r2SCAN meta-GGA predicts that Rh2Ge (I4/mmm) has a mass per unit volume of 11.11 g cm⁻³, an atomisation energy per atom of 5.23 eV atom⁻¹ and a DOS at EF of 0.655 per eV per atom. When Rh2Ge (Pnma) is measured, the density is 11.2 g/cm³ (calculated from X-ray cell).
r2SCAN+U predicts that Sr3Co3O8 (P-3m1) has a mass per unit volume of 4.98 g cm⁻³.
r2SCAN meta-GGA predicts that UPS (P4/nmm) (remark: the magnetic order is undecided) has a site magnetic moment (max.) of 2.24 μB, a volume magnetization μ0M of 0.50 T, a magnitude of the spin polarisation of the Fermi-level density of states of 65 % and an energy advantage of parallel spin alignment over the best alternative arrangement of 1 meV per magnetic atom. Measurements on UPS (P4/nmm) find an ordered moment of 1.6 μB (ZrSiS type, for U) and a saturation moment per atom of 0.3467 μB (5 K, spontaneous moment from easy-axis magnetisation).
r2SCAN meta-GGA gives MgTiB (P6_3/mmc) (no spin) a bulk elastic modulus of 100 GPa.